DFT results

Q: What does GGA-PBEsol give for RbCl₂ (space group I4/mmm, #139) (ε_biax = +1.5% in the (110) plane)?
A: The hole effective mass (harmonic mean over directions) is 1.257 m_e, the strain energy Es is 1.167 meV atom⁻¹ and the average in-plane stress (tensile positive) is 0.351 GPa.

Q: What does r²SCAN give for Ba2PbO2S2 (space group P21/m) (on the lattice of Ba2GeO2S2)?
A: The hole effective mass (harmonic mean over directions) is 0.923 m_e.

Task: estimate the WC result for ZrTiNi2Si2 (space group P-4m2) (on the lattice of ZrTiPt2Si2).
Answer: hole effective mass (harmonic mean over directions) 0.802 m_e

Q: What does r²SCAN+D3(BJ) give for AgC4N3 (space group Ima2) (+0.8% biaxial strain in the (010) plane) (remark: doubtful)?
A: The hole effective mass (harmonic mean over directions) is 2.415 m_e.

Task: estimate the SCAN result for 9R-barium metasilicate (ε_biax = +0.75% in the (0001) plane).
Answer: hole effective mass (harmonic mean over directions) 1.871 m_e

Q: What does AM05 give for Nb₂CdCa₃O₉ (space group P3̄m1, #164) (remark: doubtful)?
A: The hole effective mass (harmonic mean over directions) is 1.587 m_e.

Task: estimate the GGA-PBEsol result for PbCs₂F₂Br₄ (space group I4/mmm, #139) (remark: doubtful).
Answer: hole effective mass (harmonic mean over directions) 0.995 m_e

Q: What does GGA-PBEsol give for CuRbCs₄Sb₂ (space group R3̄m, #166)?
A: The hole effective mass (harmonic mean over directions) is 0.846 m_e.

Q: What does BEEF-vdW give for Ba₂NaO₆I (space group Fm3̄m, #225) (remark: doubtful)?
A: The hole effective mass (harmonic mean over directions) is 1.940 m_e.

Q: What does TASK give for ZnHgMg₃Se₅ (space group R3m, #160)?
A: The hole effective mass (harmonic mean over directions) is 0.432 m_e.

Q: What does PBEsol+D3 give for MgCaRb₂Sb₂ (space group P4̄m2, #115) (uniaxially strained by +0.5% along [001]) (remark: doubtful)?
A: The hole effective mass (harmonic mean over directions) is 0.826 m_e.

Q: What does HSE06+D3 give for C₄Cl₆ (space group C2/m, #12) (pressurized to 3 GPa) (remark: doubtful)?
A: The hole effective mass (harmonic mean over directions) is 1.506 m_e.

Q: What does r²SCAN give for Sr2HfTiO6 (space group I4/m) (+4.5% shear strain between [001] and [110]) (remark: doubtful)?
A: The hole effective mass (harmonic mean over directions) is 1.762 m_e.

Task: estimate the GGA-PBEsol result for CuPbF₄ (space group C2/m, #12) (remark: doubtful).
Answer: hole effective mass (harmonic mean over directions) 1.972 m_e

Task: estimate the LDA+U result for C₁₀H₂₄Cu₂N₄O₈ (space group P1̄, #2) (pressurized to 2 GPa) (remark: not the ground state; doubtful).
Answer: hole effective mass (harmonic mean over directions) 2.252 m_e

Task: estimate the rVV10 result for C₁₄H₁₈Br₂N₂Pd (space group P1̄, #2) (remark: doubtful).
Answer: hole effective mass (harmonic mean over directions) 4.345 m_e

Q: What does rev-vdW-DF2 give for PbC2O4 (space group C2/c) (+1.6% biaxial strain in the (010) plane, other dimensions held)?
A: The hole effective mass (harmonic mean over directions) is 1.722 m_e, the strain energy Es is 1.159 meV atom⁻¹ and the average in-plane stress (tensile positive) is 1.272 GPa.

Q: What does GGA-PBEsol give for orthorhombic Cu₂BaSe₂ (ε_biax = +2.4% in the (001) plane)?
A: The hole effective mass (harmonic mean over directions) is 0.273 m_e, the strain energy Es is 8.115 meV atom⁻¹ and the average in-plane stress (tensile positive) is 2.492 GPa.

Q: What does r²SCAN+D4 give for C2H6Hg2O6S2 (space group C2/c) (at 6 GPa)?
A: The hole effective mass (harmonic mean over directions) is 1.720 m_e.

Q: What does PBEsol+D3 give for LaRbSe₂ (space group R3̄m, #166)?
A: The hole effective mass (harmonic mean over directions) is 0.584 m_e, the Hill shear modulus is 20.98 GPa, the isotropic Young's modulus in the Voigt–Reuss–Hill (VRH) scheme is 52.89 GPa, the C11 is 68.00 GPa and the C12 is 20.40 GPa.

Task: estimate the GLLB-SC result for Mg₂Pb₂SSe₃ (space group P4mm, #99).
Answer: hole effective mass (harmonic mean over directions) 0.288 m_e

Q: What does TASK give for IrYH₆ (space group R3̄m, #166)?
A: The hole effective mass (harmonic mean over directions) is 0.319 m_e.

Task: estimate the HSE06+D3 result for H₆SeSBr₂ (space group R3m, #160) (ε_biax = +1% in the (0001) plane) (remark: doubtful).
Answer: hole effective mass (harmonic mean over directions) 0.844 m_e

Q: What does r²SCAN give for Mg₇S₅SeTe (space group R3m, #160)?
A: The hole effective mass (harmonic mean over directions) is 0.356 m_e.

Task: estimate the HSE06+D3 result for CO₂ (carbon dioxide) (space group P4₂/mnm, #136) (pressurized to 3 GPa) (remark: doubtful: two programs disagree under rVV10).
Answer: hole effective mass (harmonic mean over directions) 2.334 m_e

Task: estimate the r²SCAN result for Zn₄HgCd₃Se₈ (space group R3m, #160) (pressurized to 1.5 GPa).
Answer: hole effective mass (harmonic mean over directions) 0.314 m_e

Q: What does vdW-DF-cx give for Al₃In₂Sc₂N₇ (space group Cm, #8) (remark: doubtful)?
A: The hole effective mass (harmonic mean over directions) is 0.527 m_e.

Q: What does HLE16 give for ZnCu₂SiS₂Se₂ (space group Fmm2, #42) (pressurized to 8 GPa) (remark: doubtful)?
A: The hole effective mass (harmonic mean over directions) is 0.649 m_e.

Task: estimate the r²SCAN+D3(BJ) result for Cd₄STe₃ (space group P4̄3m, #215).
Answer: hole effective mass (harmonic mean over directions) 0.227 m_e

Q: What does r²SCAN+rVV10 give for ZrBaGeO₅ (space group C2/c, #15) (remark: doubtful)?
A: The hole effective mass (harmonic mean over directions) is 0.947 m_e.

When ZrS3 (P21/m) at ambient pressure is measured, the hole mass is 0.87 m_e (along b, nano-ARPES).
Task: estimate the rMS-RPBEl result for ZrS₃ (zirconium trisulfide) (space group Cmcm, #63) (pressurized to 4.5 GPa) (remark: doubtful).
Answer: hole effective mass (harmonic mean over directions) 1.553 m_e

Q: What does rev-vdW-DF2 give for PdPt₅S₁₂ (space group C2/m, #12)?
A: The hole effective mass (harmonic mean over directions) is 1.445 m_e.